Simulation summary

21H-SiC (P3m1), -1.5% biaxial strain in the (0001) plane | r2SCAN+D3(BJ) | volume per atom: 10 Å³ per atom; vs experimental value: unstrained SiC (51-layer polytype, R3m): volume 10.34 Å³/atom (diffraction)
ZrSPo (Pnma), +2% uniaxial strain parallel to [100] | HSE06+D3(BJ) | volume per atom: 26 Å³ per atom